Computed values

KCl2 (Fm-3m)
functional: vdW-DF3-opt2
remark: doubtful: it includes the strain energy of another functional's geometry
energy relative to the C2/m phase: 324.7 meV per atom

Co3Cu2 (R-3m)
functional: DFT-PBEsol
electronic density of states near the Fermi level (within about 0.2 eV): 0.853 states/eV per atom
spin polarization near the Fermi level: -61.65 %
largest local spin magnetic moment μ_spin: 1.681 μ_B

TiNi2Si6 (P-3m1), ε_biax = -3% in the (0001) plane, all other strains zero
functional: DFT (LDA)
electronic density of states near the Fermi level (within about 0.2 eV): 0.362 states/eV per atom

La2FeIn (P4/mmm)
functional: PET-OMat-S (machine-learned potential)
remark: doubtful: it relaxed to a cell whose proportions differ from the given one's by over 8%
volume: 26.9 Å3/atom

In4GaN5 (I4/m), +1.6% [100] uniaxial strain
functional: DFT-HSE06
theoretical direct gap E_g,dir: 2.044 eV
ΔE vs. the undeformed cell: 2.061 meV per atom
uniaxial tensile stress (negative in compression): 3.579 GPa
observed: Ga0.2In0.8N (alloy, P63mc): band gap = 0.98 eV (film, 10 K, photoluminescence)

C6Cl2N2S4 (P21/c), under 2 GPa
functional: r2SCAN+D3(BJ)
remark: without LO-TO splitting
highest optical phonon frequency at Γ: 1574 1/cm

MoMn3Pd12 (P4/mmm)
functional: DFT-r2SCAN
volume: 14.9 Å3/atom

ZrSe3 (P21/m), -0.8% [001] uniaxial strain
functional: rev-vdW-DF2
ΔE vs. the undeformed cell: 0.251 meV per atom
uniaxial tensile stress (negative in compression): -0.364 GPa